Calculated properties

According to GGA-PBEsol, half-Heusler YNiBi has a VRH Poisson's ratio of 0.244, an isotropic aggregate VP of 4.235 km s⁻¹, a polycrystalline transverse sound velocity of 2.465 km s⁻¹ and a Debye temperature from elastic constants of 291.5 K.

At the BLYP level, a free-standing 2D crystal of S2 Se1 Te1 Zr2 shows an EA of 4.70 eV.

At the PET-OMAD-S (machine-learned potential) level, Ga2 In2 Se1 Te3 (Fmm2) (biaxially strained by -1.2% in the (001) plane) (remark: without LO-TO splitting) shows a top zone-centre optical mode of 237 cm^-1.

According to PBE+D3(BJ), As1 Bi3 Se3 Te3 (R3m) has a volumetric mass density of 7.547 g/cc, a mean nearest-neighbor separation of 2.935 Å, a lattice parameter a of 4.178 Å, a lattice constant c of 57.70 Å and a mean distance between the arsenic site and the 6 closest atoms of 2.932 Å.

According to LDA, a free-standing 2D crystal of S2 Se2 Sn1 V1 has a lattice parameter a of 3.366 Å, a length of lattice vector b of 6.393 Å, a mean nearest-neighbor separation of 2.403 Å and a thickness d from the bottommost to the topmost atom of 2.989 Å.

According to r²SCAN, stannous selenide (P63/mmc) has a V/N of 27.7 A^3/atom. Measurements on SnSe (Fm-3m) find a volume of 27.27 Å³/atom (diffraction).

At the PBE+U level, Cr2 Fe2 O7 (C2/m) shows a formation energy of -1.70 eV/atom.

According to GGA-PBE, In3 N4 Y1 (Cmmm) (biaxially strained by +1.5% in the (100) plane) has an elastic strain energy of 5.757 meV atom⁻¹ and a mean in-plane stress σ∥ (positive = tensile) of 4.653 GPa.

At the rev-vdW-DF2 level, SnCdS2 (P-6m2) shows a hole eff. mass (directional harmonic avg.) of 0.868 m₀.

At the rev-vdW-DF2 level, Br2 Ge3 I4 (P-3m1) (biaxially strained by +2% in the (0001) plane) shows a V/N of 34.6 A^3/atom.

According to LDA, cubic barium metatitanate (Pm-3m) has a V/N of 12.3 A^3/atom. In experiments on BaTiO3 (Pm-3m), the volume is 12.87 Å³/atom (diffraction).

According to GGA-PBE, Cu3 Ni3 Sn2 (Pmm2) (biaxially strained by +1% in the (001) plane) (remark: doubtful) has an out-of-plane strain normal to (001) of -1.169 %.